r2SCAN run on trigonal NaInS2 [P3m1, #156] finished: average volume per atom = 23 Å3/atom; vs expt.: NaInS2 (R-3m): volume 20.76 Å³/atom (diffraction)
PET-OMat-S (machine-learned potential) run on monoclinic PbCdSn2Te4 [P2/m, #10], -1.6% uniaxial strain along [001] finished: average volume per atom = 32 Å3/atom